- L12 Ni$_3$Ge, under uniaxial strain of -0.8% in the [111] direction: r2SCAN meta-GGA (remark: without LO-TO splitting) highest zone-center phonon 301 cm⁻¹
- Pd$_3$Si$_2$ [R$\bar{3}$m, no. 166]: HSE06 hybrid DFT (remark: without LO-TO splitting) highest zone-center phonon 385 cm⁻¹
- CaLa$_2$CuAl$_3$Ge$_2$ [Amm2, no. 38]: DFT (PBEsol) (remark: without LO-TO splitting) highest zone-center phonon 284 cm⁻¹
- NaH$_2$N [P$\bar{4}$2$_1$m, no. 113], (001) in-plane biaxial strain of -1.5%, no out-of-plane cell relaxation: PBEsol+D3(BJ) (remark: without LO-TO splitting) highest zone-center phonon 3193 cm⁻¹; vs experimental value: unstrained NaH2N (Fddd): highest zone-centre phonon = 3258 cm⁻¹ (powder, 295 K, Raman spectroscopy)
- L12 TiIr$_3$ [Pm$\bar{3}$m, no. 221], under biaxial strain of +2% in the (111) plane: DFT (PBEsol) (remark: without LO-TO splitting) highest zone-center phonon 219 cm⁻¹
- Pb2ZnSe2Te [P-3m1], on the lattice of Pb2CdSe2Te: DFT (PBEsol) (remark: without LO-TO splitting) highest zone-center phonon 137 cm⁻¹
- Zr$_2$CoNi [P2$_1$/m, no. 11], (001) in-plane biaxial strain of +1%, no out-of-plane cell relaxation: MACE-MPA-0 (machine-learned potential) (remark: without LO-TO splitting) highest zone-center phonon 180 cm⁻¹
- MoVIr$_2$ [P4/mmm, no. 123]: DFT (PBEsol) (remark: without LO-TO splitting) highest zone-center phonon 290 cm⁻¹
- YRhH6 [R-3m]: r2SCAN meta-GGA (remark: without LO-TO splitting) highest zone-center phonon 2069 cm⁻¹
- CrMo2Os6Si3 [Immm], on the lattice of CrMo2Fe6Si3: r2SCAN meta-GGA (remark: doubtful: it relaxed to a cell whose proportions differ from the given one's by over 8%; without LO-TO splitting) highest zone-center phonon 422 cm⁻¹
- Sr5MgS6 [C2/m], -1.2% uniaxial strain along [010]: DFT (PBEsol) (remark: without LO-TO splitting) highest zone-center phonon 262 cm⁻¹
- Y2C electride [R-3m], -1.6% biaxial strain in the (0001) plane: DFT (PBEsol) (remark: without LO-TO splitting) highest zone-center phonon 416 cm⁻¹